Computed values

formula  symmetry  case  measured  theory  remark  result
tetragonal hafnium silicide (Hf3Si)  I-4  -  -  GGA-PBEsol  -  theoretical E_gap 0.00 eV
trigonal silver gallium sulfide (AgGaS2)  P3m1  cell parameters taken from AgAlS2  unstrained AgGaS2 (chalcopyrite, I-42d): bulk modulus 67 GPa  HSE  -  incompressibility 90 GPa
orthorhombic Nb3WMo3 intermetallic  Fmm2  -2.25% uniaxial strain parallel to [010]  -  r²SCAN  -  V/N 16.5 Å³/atom
orthorhombic WCrCo6 intermetallic  Pmm2  -  -  r²SCAN  doubtful  formation energy 0.13 eV atom⁻¹
trigonal hafnium zirconium tungsten nitride (Hf3Zr2WN6)  P3m1  -  -  GGA-PBEsol  -  V/N 11.3 Å³/atom
Sn4Ta4TeSe3  I4mm  -  -  r²SCAN+D3(BJ)  -  electronic density of states near the Fermi level (within about 0.4 eV) 0.398 states/eV per atom
Ag4SnTe4  I-42m  -  -  HSE  doubtful: it includes the strain energy of another functional's geometry  formation energy -0.07 eV atom⁻¹
hexagonal molybdenum arsenide (MoAs)  P63/mmc  -  -  r²SCAN  -  incompressibility 192 GPa
C10H14O4Pt  P-1  at 1.5 GPa  -  r²SCAN+D3(BJ)  doubtful  directionally averaged hole effective mass (harmonic mean) 1.753 mₑ
TiAu4  I4/m  -  -  r²SCAN  -  V/N 17.0 Å³/atom
trigonal Y2Pt3PdCd2 intermetallic  P3m1  -  -  PET-OMAD-S (machine-learned potential)  -  G_H 36.88 GPa; Young's modulus E in the Hill approximation 100.5 GPa; elastic tensor component C11 177.7 GPa; elastic tensor component C12 112.7 GPa; elastic tensor component C13 84.13 GPa; elastic tensor component C33 185.3 GPa
rhombohedral tantalum niobium vanadium carbide (Ta2Nb2VC5)  R3m  +1.5% (0001) biaxial strain, out-of-plane dimension fixed  -  r²SCAN  doubtful  strain energy E_s 10.48 meV/atom
CoPd3  I4/mmm  -  -  HISS  -  theoretical E_gap 0.00 eV
RbGaHf2O6  P4/mmm  at 2.5 GPa  -  r²SCAN  -  ΔV/V_0 -1.503 %
triclinic C14H16N2O6  P-1  at 4 GPa  C14H16N2O6 (P-1) at ambient pressure: volume 9.51 Å³/atom (298 K, diffraction)  rVV10  doubtful: the cell isn't fully relaxed  V/N 7.4 Å³/atom
orthorhombic Ba3SiS  Imma  -  -  HSE  -  theoretical E_gap 0.78 eV